DFT results

MACE-MPA-0+D3(BJ) (machine-learned potential) predicts that trigonal Al2 O6 Sc1 Y1 in #164 (remark: without LO-TO splitting) has a top zone-centre optical mode of 806 1/cm. DFT-PBE gives delta′-NbN in P63/mmc (remark: without LO-TO splitting) a top zone-centre optical mode of 637 1/cm. DFT-PBEsol predicts that hexagonal In2 P2 Sr1 in #194 (remark: without LO-TO splitting) has a top zone-centre optical mode of 276 1/cm. DFT-r2SCAN gives cubic MoC (remark: without LO-TO splitting) a top zone-centre optical mode of 324 1/cm. Experimentally, unstrained IrO2 (rutile, P42/mnm) has a highest zone-centre phonon of 752 cm⁻¹ (A1g, highest of Raman-active modes only, Raman scattering). DFT-PBEsol predicts that rutile IrO2 (-3% uniaxial strain along [110]) (remark: without LO-TO splitting) has a top zone-centre optical mode of 826 1/cm. PET-OMat-S (machine-learned potential) gives monoclinic C7 Ge1 Si8 in #6 (remark: without LO-TO splitting) a top zone-centre optical mode of 845 1/cm. PET-OMAD-S (machine-learned potential) predicts that orthorhombic Al12 Mo1 Nb1 Ti2 in #47 (remark: without LO-TO splitting) has a top zone-centre optical mode of 358 1/cm. MACE-MPA-0 (machine-learned potential) gives tetragonal La1 O6 Ti2 Y1 in #123 (remark: without LO-TO splitting) a top zone-centre optical mode of 638 1/cm. PET-OMAD-S (machine-learned potential) predicts that a freestanding sheet of Ga1 S1 (remark: without LO-TO splitting) has a top zone-centre optical mode of 355 1/cm. MACE-MPA-0 (machine-learned potential) gives Ti3CoSi4 in Pm (remark: without LO-TO splitting) a top zone-centre optical mode of 412 1/cm. PET-OMAD-S (machine-learned potential) predicts that beta-LiAl (+3% uniaxial strain along [001]) (remark: without LO-TO splitting) has a top zone-centre optical mode of 356 1/cm. When GaN (F-43m) is measured, the highest zone-centre phonon is 552 cm⁻¹. GFN1-xTB (tight binding) gives NaCl-type GaN (remark: without LO-TO splitting) a top zone-centre optical mode of 106 1/cm.